Calculated properties

KCa₄AsO₃ (P6̄m2)
functional: HSE06@PBE
theoretical energy band gap: 1.99 eV

BaSrTi₂O₆ (Fm3̄m), +1.6% [001] uniaxial strain
functional: PBE
theoretical energy band gap: 1.74 eV
experiment: BaSrTi2O6 (alloy, Pm-3m): band gap 3.46 eV (film, optical absorption edge)

SrMgCuSb₂ (P3m1)
functional: RPBE
theoretical energy band gap: 0.00 eV

Ag₂CuSn (P3m1), external pressure of 2.5 GPa
functional: PBEsol
theoretical energy band gap: 0.00 eV

ordered InSe₀.₅S₀.₅, nanosheet, ΔL/L0 = +4% along the in-plane direction orthogonal to a shortest lattice vector, other dimensions clamped
functional: PBEsol
theoretical energy band gap: 1.39 eV

L10 VIr (P4/mmm)
functional: r²SCAN
theoretical energy band gap: 0.00 eV

C15 ZrV₂ (Fd3̄m)
functional: PW91
theoretical energy band gap: 0.00 eV
experiment: band gap 0 eV (a metal, no gap)

PbSnCTe (R3m)
functional: r2SCAN+rVV10
theoretical energy band gap: 0.00 eV

HfTaNbZrO₈ (Cmm2), +1% [100] uniaxial strain
functional: PBE
theoretical energy band gap: 0.00 eV

MgCoO₂ (Pmn2₁)
functional: PBEsol
remark: not the ground state
theoretical energy band gap: 0.00 eV

ordered In₀.₂₅Ga₀.₇₅N (P3m1)
functional: PBE+D3
theoretical energy band gap: 0.64 eV
experiment: In0.25Ga0.75N (alloy, P63mc): band gap 2.55 eV (film, 105 nm, 295 K, optical transmission)

ordered W₀.₅Mo₀.₅Se₂, nanosheet, at the lattice parameters of WMoS₄
functional: PBE0@PBE
theoretical energy band gap: 2.56 eV

ordered Cd₀.₅Hg₀.₅Te (R3m)
functional: PW91
theoretical energy band gap: 0.00 eV

NaSnP (P6₃mc), +1% (101̄0) biaxial strain
functional: AM05
theoretical energy band gap: 0.59 eV
experiment: unstrained NaSnP (P63mc): optical gap 0.95 eV (from a Tauc plot for an indirect gap, at an unstated temperature, by diffuse reflectance)

ordered Hf₀.₅Zr₀.₅O₂ (P4̄m2), -0.8% (001) biaxial strain
functional: HSE06@PBE
theoretical energy band gap: 6.34 eV

Bi₂Te₂S, nanosheet, biaxial in-plane strain ε = +2%
functional: GLLB-SC
theoretical energy band gap: 1.60 eV